First-principles data

Formula, Space group, lab value, Functional, Result
BCo, Pnma, -, B3LYP, spin moment at the Co site 0.00 μB
Ba2CoWO6, Fm-3m, "ordered moment = 2 μB (cubic double perovskite, rock-salt ordered, powder, for Co, 2 K, neutron diffraction)", HSE06 hybrid DFT, spin moment at the Co site 2.67 μB
CoCr2O4 spinel, -, -, RPBE, spin moment at the Co site 2.28 μB; spin moment at the Cr site 2.40 μB
CdI2-type CoI2, -, -, vdW-DF-cx, spin moment at the Co site 0.92 μB